How well do first-principles methods describe CaCu3Ge4O12 (Im-3)?

Curie temperature: experiment: 11.9 K (give or take 0.6, by Kouvel–Fisher analysis of magnetisation, on a polycrystal) | calculated: DFT-r2SCAN 11 K
Curie-Weiss temperature: experiment: 14.2 K (by a Curie–Weiss fit, on a polycrystal) | calculated: DFT-r2SCAN 14 K
Lattice constant a: experiment: 7.202 Å (CaCu3Mn4O12 type, X-ray diffraction) | calculated: DFT-HSE06 7.211 Å